DFT results

crystal & symmetry & system & functional & remark & result & lab value \\
\hline
CoSi$_{2}$Y$_{2}$ & C2/m & - & r²SCAN & - & lattice parameter a 10.43 angstrom; unit-cell edge length b 4.151 angstrom; cell length c 9.995 angstrom; volumetric mass density 5.150 g/cm3; average nearest-neighbour interatomic distance 2.583 angstrom; lattice angle β of the conventional cell 119.2 deg & - \\
Al2MnWO8 & Cmmm & (010) surface, 9.7 Å film & HISS & - & maximum atom-resolved spin moment 2.817 μB & - \\
CaO$_{3}$Sn & Pnma & - & PBEsol & - & average volume per atom 12.4 Å³/atom & volume 12.42 Å³/atom (diffraction) \\
BiCa$_{2}$Pd$_{9}$ & P4/mmm & neutral Pd-site vacancy (site 2 of 4), 24-atom cell, chemical potentials of the pure elements & HSE06 & doubtful: it includes the strain energy of another functional's geometry & E$_{form}$ 1.03 eV & - \\
zinc-blende ClLi & - & - & r²SCAN & - & formation energy from the elements -2.07 eV per atom & ClLi (Fm-3m): formation enthalpy -408.6 kJ/mol, or -2.117 eV/atom (298 K) \\
AuInRh$_{2}$ & P4/mmm & Au-site Ga, 12.5% Ga substitution & r²SCAN & - & DOS near E$_{F}$ (about ±0.4 eV) 0.761 states/eV per atom & - \\
AgCa$_{2}$Ga$_{3}$Pt$_{4}$ & P$\bar{4}$m2 & neutral interstitial Ca, cell size N$_{atoms}$ = 40 & r2SCAN+SOC & - & DOS near E$_{F}$ (about ±0.4 eV) 0.325 states/eV per atom & - \\
Cd$_{4}$Se$_{3}$Te$_{3}$Zn$_{2}$ & P3m1 & Cd-site Bi (site 3 of 4), 1-in-12 replacement & r2SCAN+D4+SOC & doubtful: it includes the strain energy of another functional's geometry & substitutional energy 2.26 eV & - \\